First-principles data

RuMo$_{2}$Se$_{4}$ [P$\bar{1}$]
functional: r2SCAN+rVV10
bulk elastic modulus: 53 GPa

beta-germanium nitride [P6$_{3}$/m]
functional: PBEsol, of the electrons alone, at long wavelengths
index of refraction (n): 2.277
Δn: 0.026
experiment: Ge3N4 (Fd-3m): refractive index = 2.4 (Brillouin scattering combined with laser ultrasonics)

LaHo$_{2}$S$_{4}$ [Cmcm]
functional: DFT (r2SCAN)
remark: 4f moments left out
net magnetization: 0.0 μB/atom

Ti$_{6}$O [P$\bar{3}$1c]
functional: DFT (r2SCAN)
mass per unit volume: 4.73 g/cm3
ΔE vs. competing phases: -12 meV per atom
cohesive energy (E$_{coh}$): 5.31 eV/atom
density of states at the Fermi energy: 0.53 per eV per atom

Ta5Ge2As [I4/mcm]
functional: r2SCAN+rVV10, from the Fermi surface
⟨ħω_p⟩: 4.81 eV

Cd(VO)$_{2}$(PO$_{4}$)$_{2}$ [Fdd2]
functional: r2SCAN+U
remark: the magnetic order is undecided
max. atomic moment: 0.74 μ_B
magnetization: 0.14 T
energy gain of the FM state over the most stable alternative spin configuration: 0.0 meV per magnetic atom

ZrTa2O7 [Pa-3]
functional: hybrid DFT (HSE06)
theoretical band gap: 5.6 eV

beta-ditantalum nitride
functional: the Boltzmann equation for a metal (on r2SCAN's electron-phonon coupling, with PBEsol's spin-orbit correction)
electron λ$_{mfp}$ (300 K, r2SCAN, any SOC correction applied): 5.4 nm
resistivity due to phonon scattering at room temperature, calculated with the r2SCAN functional and any correction for spin-orbit interaction: 32.83 μΩ-cm
r2SCAN resistivity of a square wire of width 8 nm at room temperature, including any spin-orbit correction: 29.3 μΩ-cm
Drude scattering time τ at room temperature: 9.88 fs
r2SCAN electrical resistivity anisotropy ratio (max/min, including any SOC correction): 2.26
lowest principal value of ρ$_{e}$-ph at room temperature from r2SCAN with any correction for spin-orbit interaction: 20.62 μΩ-cm

Hf$_{2}$TaMn$_{3}$ [P6$_{3}$/mmc], double counting: fixed, bands: r2scan, kelvin: 600
functional: r2SCAN+DMFT at 600 K with a fixed double counting, paramagnetic, with an assumed rate for phonons
remark: with mostly assumed scattering
ρ (paramagnetic, DMFT, T = 600 K): 65 μΩ-cm
S(600 K) from paramagnetic DMFT: 16 uV/K

Rb$_{2}$InGe$_{4}$As$_{7}$ [Cm]
functional: r2SCAN+rVV10
formation energy: -0.2 eV/atom

Y$_{3}$InN$_{2}$(0001) surface [P6$_{3}$/mmc]
functional: DFT (r2SCAN)
surface energy γ: 1.5 J/m2

Cd$_{3}$BeS$_{4}$ [Pmn2$_{1}$], temperature: 300
functional: DFT (r2SCAN)
κ$_{L}$ along c at room temperature (r2SCAN-BTE): 6.00 W m⁻¹ K⁻¹